Calculated properties

When the hexagonal Si₂Y(112̄0) surface (P6/mmm, no. 191) (6.1 Å film) is calculated with GGA-PBE (remark: doubtful: it includes the strain energy of another functional's geometry), the specific surface energy is 0.63 J/m2.
We ran PET-OMAD-S (machine-learned potential) on MoW2O9 (P-3m1) and found that its arithmetic mean of the Voigt and Reuss shear moduli is 120.5 GPa, its modulus of elasticity (Hill average) is 307.1 GPa, its largest normal-mode wavenumber at the simulation cell's Brillouin-zone center is 1010 1/cm, its VRH Poisson's ratio is 0.274, its polycrystalline longitudinal elastic wave velocity vl is 7.955 km/s and its isotropic aggregate VS is 4.436 km/s.
When a nanosheet of rhombohedral Sb₂Te₃ (R3̄m, no. 166) (2 layers) is calculated with DFT-LDA, the EA is 3.72 eV.
We ran optB86b-vdW on TaSe2 (P63/mmc) and found that its V/N is 21.8 Å3/atom. Measurements on TaSe2 (P63/mmc) find a volume of 21.58 Å³/atom (diffraction).
We ran GGA-PBEsol on orthorhombic AlAs (Cmc2₁, no. 36) and found that its unit cell dimension a is 4.012 Å, its b lattice parameter is 6.938 Å, its lattice constant c is 6.587 Å, its calculated density is 3.692 g/cm3, its ⟨dNN⟩ is 2.457 Å and its mean bond length at the As site for 4-fold coordination is 2.460 Å. As measured, AlAs (zincblende, F-43m) has a density of 3.74 g/cm³ (300 K).
We ran MS2 on an As-for-Ge substitution (AsGe) (site 1 of 3) in orthorhombic ordered Ge₀.₃Si₀.₇ (Imm2, no. 44) (16.7% As) and found that its computed largest spacing between adjacent energy levels near the Fermi level is 0.757 eV and its computed E_gap (HOMO-LUMO) is 0.000 eV. In the lab, Ge0.3Si0.7 (alloy, amorphous) shows an optical gap of 1.5 eV (film, hydrogenated (a-Si1-xGex:H)).
When orthorhombic AgCu₃O₂ (Cmce, no. 64) is calculated with DFT-LDA, the V/N is 13.3 Å3/atom.
We ran GGA-PBE on a neutral Ge vacancy (VGe) (site 4 of 5) in monoclinic ordered Si₀.₅Ge₂.₅N₄ (Pm, no. 6) (42-atom cell, from the pure elements) and found that its E_f is 8.72 eV.
We ran r2SCAN meta-GGA on the (11-20) surface of Pb3SSeTe (P3m1) (6.6 Å film) and found that its computed lowest direct bandgap is 1.089 eV.
When rhombohedral InO₃V (R3c, no. 161) is calculated with GGA-PBEsol, the V/N is 11.1 Å3/atom.
We ran GGA-PBEsol on the rhombohedral C₂HfNb(112̄0) surface (R3̄m, no. 166) (6.4 Å film) and found that its mean density of states in a window of roughly ±0.2 eV centred on EF is 0.436 states/eV per atom.
We ran LAK on the neutral C interstitial (Cᵢ) in body-centered cubic V (32-atom cell) and found that its mean density of states in a window of roughly ±0.4 eV centred on EF is 1.324 states/eV per atom.